Simulation summary

CaPtIn$_{5}$ [#123] was studied in optPBE-vdW, where its volume per atom equals 24.9 Å^3/atom.

In2Si2O7 [C2/m] was studied in PET-OMAD-S (machine-learned potential), where its Voigt–Reuss–Hill shear modulus equals 61.20 GPa, its isotropic Young's modulus in the Voigt–Reuss–Hill (VRH) scheme equals 162.6 GPa, its polycrystalline Poisson's ratio ν (Hill average) equals 0.328, its longitudinal acoustic velocity (polycrystalline average) equals 6.931 km/s, its polycrystalline transverse sound velocity equals 3.504 km/s and its elastic Debye temperature θ$_{D}$ equals 510.2 K.

ordered In$_{0.4}$Ga$_{0.6}$N [#160] was studied in GFN1-xTB (tight binding), where its volume per atom equals 14.5 Å^3/atom.

GaB$_{2}$P$_{2}$Sb [#156] was studied in r2SCAN, where its heat of formation equals -0.02 eV/atom.

CdGdNiGe$_{2}$ [#22] was studied in SevenNet-l3i5 (machine-learned potential), where its highest Γ-point phonon frequency of the simulation cell equals 245.3 1/cm.

When GaAl2N3 (alloy, P63mc) is measured, the band gap is 4.87 eV (film, optical transmittance and reflectance). GaAl2N3 [Imm2] (-0.75% uniaxial strain along [001]) was studied in DD-r²SCANH, where its theoretical E$_{g}$ (direct) equals 5.344 eV.

Within HSE06, B$_{2}$NP [#115] (-1% biaxial strain in the (001) plane) is found to have a theoretical E$_{g}$ (direct) of 1.455 eV.

LiC$_{2}$N$_{3}$ [#63] was studied in LDA (remark: doubtful), where its hole effective mass (harmonic mean over directions) equals 2.362 m0.

Pd$_{2}$AgGa [#139] was studied in r2SCAN, where its softest optical mode frequency at q = 0 (negative if unstable) equals 116.4 1/cm.

BaInGe [Pnma] was studied in WC (remark: doubtful: it includes the strain energy of another functional's geometry), where its heat of formation equals -0.60 eV/atom.

Cr2Se3 [R-3c] was studied in r2SCAN (remark: without LO-TO splitting), where its highest Γ-point phonon frequency equals 275 1/cm.

In3Ga5Se5S3 [P3m1] (at 4 GPa) was studied in HSE06+D3(BJ), where its theoretical bandgap energy equals 1.41 eV.

Within PBEsol, monoclinic RbCN is found to have an average ε$_{∞}$ of 2.106 and a long-wavelength index of refraction (isotropic average) of 1.451.

Within WC, Mg$_{3}$ZrAg$_{4}$ [#123] is found to have an electronic density of states near the Fermi level (within about 0.2 eV) of 0.548 states/eV per atom.

Mg$_{2}$PdIn [#123] was studied in PBEsol, where its heat of formation equals -0.38 eV/atom.

Si$_{3}$C [#12] (-1.5% biaxial strain in the (001) plane) was studied in PBEsol, where its lattice constant a equals 12.55 angstrom, its lattice parameter b equals 3.282 angstrom, its lattice constant c equals 6.163 angstrom, its mass density equals 2.775 g cm⁻³, its mean nearest-neighbour distance equals 1.949 angstrom and its shortest Si–X distance (X in the first shell) equals 1.957 angstrom.